We ran optB88-vdW on AlAsGeSe [P3m1] and found that its computed bandgap is 0.64 eV.

When Al2CuPt [I4/mmm] is calculated with PET-OMat-S (machine-learned potential) (remark: doubtful: it relaxed to a cell whose proportions differ from the given one's by over 8%), the formation energy per atom is -0.64 eV per atom.

When CuAsS [P-3m1] is calculated with optB86b-vdW, the density of electronic states g(E) within roughly 0.2 eV on either side of the Fermi level is 0.279 states/eV per atom.

We ran MS-B86bl on Al2Ti [Cmmm] ((100)-plane biaxial strain: -3%) and found that its mean atomic volume is 15.3 Å³/atom. As measured, unstrained Al2Ti (Cmmm) has a volume of 16.09 Å³/atom (diffraction).

We ran DFT (PBEsol) on MnCaF6 [R-3] ((0001)-plane biaxial strain: +0.5%) and found that its magnetic moment is 0.38 μB/atom.

When In3TePS [P3m1] is calculated with SevenNet-l3i5 (machine-learned potential), the Hill-averaged shear modulus G_H is 22.80 GPa, the Hill-averaged Young's modulus is 59.99 GPa, the elastic stiffness coefficient c11 is 81.67 GPa, the elastic stiffness coefficient c12 is 38.57 GPa, the elastic stiffness coefficient c13 is 40.73 GPa and the elastic stiffness coefficient c33 is 84.45 GPa.

We ran PBEsol0 on GaLi2BO4 [I-4] and found that its computed minimum direct band gap is 7.397 eV.

We ran MGGAC on ordered Mg0.5Cd0.25Zn0.25O [P-42m] and found that its computed minimum direct band gap is 2.111 eV.

When WZrSi [Pnma] is calculated with PET-OMat-S (machine-learned potential), the formation energy per atom is -0.64 eV per atom.

We ran DFT (r2SCAN) on ordered La3As1.5P0.5 [Cm] (+1.5% uniaxial strain parallel to [100]) and found that its a-axis length is 22.56 angstrom, its lattice parameter b is 4.300 angstrom, its cell parameter along the c axis is 7.440 angstrom, its mass density is 5.339 g/cm3, its mean nearest-neighbour distance is 2.976 angstrom and its minimum first-shell distance around P is 2.926 angstrom.

We ran DFT (LDA) on PbIn2CaI3Br3 [P1] (remark: doubtful: it includes the strain energy of another functional's geometry) and found that its formation energy per atom is -1.19 eV per atom.

When ordered Ga0.625Al0.375Sb0.25As0.75 [Amm2] is calculated with hybrid DFT (HSE06), the mean atomic volume is 24.4 Å³/atom.

When BaIrZn3 [I4mm] is calculated with DFT (PBEsol), the B_0 is 46 GPa.

When ordered Ge0.1Si0.9 [Imm2] is calculated with HLE16 (remark: doubtful), the average electron effective mass is 0.32 mₑ.

We ran OFR2 on Si5CGe4 [R3m] (-3% uniaxial strain parallel to [0001]) and found that its computed bandgap is 0.00 eV.

When Al2GaN3 [P-3m1] (+1% uniaxial strain parallel to [11-20]) is calculated with MACE-MPA-0 (machine-learned potential), the mean atomic volume is 8.9 Å³/atom.